Calculated properties

Formula	Symmetry	Method	Remark	Volume [Å³/atom]	measured
face-centered cubic Ag	-	DFT-HSE06	-	17.7	volume = 16.87 Å³/atom (diffraction)
alpha-BeCl₂	Ibam, #72	PET-OMATPES (a learned potential that was trained on r2SCAN), at its own relaxed structure and not DFT's	-	23.6	volume = 22.58 Å³/atom (diffraction)
CaCuO₇P₂	P2₁/c, #14	r2SCAN+D3	-	11.6	volume = 11.77 Å³/atom (diffraction)
B2 MgY	-	vdW-DF3-opt2	-	26.8	volume = 27.37 Å³/atom (diffraction)
B₆Y	Pm3̄m, #221	revPBE	-	10.0	-
GeIn₂Li₂Se₆	Cc, #9	r2SCAN0	-	26.2	volume = 25.68 Å³/atom (296 K, diffraction)
orthoferrite FeO₃Sm	-	DFT-r2SCAN	-	11.6	volume = 11.64 Å³/atom (296 K, diffraction)
Ag3VO4	C2/c	BLYP	-	16.8	volume = 14.55 Å³/atom (153 K, diffraction)
Ba2TiO4	P21/c	MACE-MPA-0 (a learned potential that was trained on PBE), at its own relaxed structure and not DFT's	-	18.5	volume = 17.65 Å³/atom (diffraction)
cubic ClNaO₃	-	HSE06+D3	-	13.7	volume = 14.12 Å³/atom (diffraction)
antifluorite BBe₂	-	rVV10	-	7.9	volume = 8.49 Å³/atom (diffraction)
gamma-InSe	R3m, #160	DFT-PBEsol	-	29.3	-
B2 ZrRu	Pm-3m	DFT-r2SCAN	-	17.3	volume = 17.21 Å³/atom (diffraction)
spinel Cr₂Se₄Zn	-	r2SCAN+D4	-	20.6	-
cubic perovskite F₃KZn	-	DFT-HSE06	-	13.6	volume = 13.29 Å³/atom (diffraction)
KPb2Cl5	P21/c	SCAN	it relaxed far from the starting structure	27.4	volume = 27.44 Å³/atom (diffraction)
Bi₆Cu₃IS₁₀	Pnma, #62	r2SCANh	-	24.1	volume = 23.98 Å³/atom (296 K, diffraction)
Os₂Sc	P6₃/mmc, #194	DFT-r2SCAN	-	16.5	-
CaMgSi	Pnma, #62	DFT-r2SCAN	-	22.8	volume = 22.93 Å³/atom (296 K, diffraction)
B₆Nd	Pm3̄m, #221	BEEF-vdW	-	10.1	volume = 10.05 Å³/atom (diffraction)
TlPbI3	Cmcm	r2SCAN-L	-	42.5	volume = 40.81 Å³/atom (diffraction)
half-Heusler TiNiSn	F-43m	vdW-DF-cx	-	16.9	volume = 17.44 Å³/atom (diffraction)
B₃Cd₄LuO₁₀	Cm, #8	vdW-DF2	-	12.7	volume = 11.77 Å³/atom (293 K, diffraction)
alpha-ThSi2-type LaSi2	I41/amd	PBE+D3	-	20.9	-
AgGdGe	P6̄2m, #189	r2SCAN+D4	-	20.9	volume = 20.92 Å³/atom (diffraction)
WCl6	R-3	PBE+D3	-	25.9	volume = 25.50 Å³/atom (diffraction)
A-type Pr2O3	P-3m1	optB88-vdW	-	16.0	Pr2O3 (P321): volume = 15.40 Å³/atom (diffraction)
I₄STl₆	P4/mnc, #128	B3LYP	it relaxed far from the starting structure	47.1	volume = 36.69 Å³/atom (293 K, diffraction)
NdPt₂	Fd3̄m, #227	r2SCANh	-	19.3	volume = 18.98 Å³/atom (diffraction)
C40 Si₂Ta	P6₄22, #181	r2SCAN+rVV10	-	14.3	volume = 14.47 Å³/atom (diffraction)
B₆ClK₃O₁₀	R3m, #160	HSEsol	-	12.8	volume = 12.99 Å³/atom (296 K, diffraction)
Na₂O₁₂Se₄Zn₃	C2/c, #15	DFT-HSE06	-	14.8	volume = 14.16 Å³/atom (293 K, diffraction)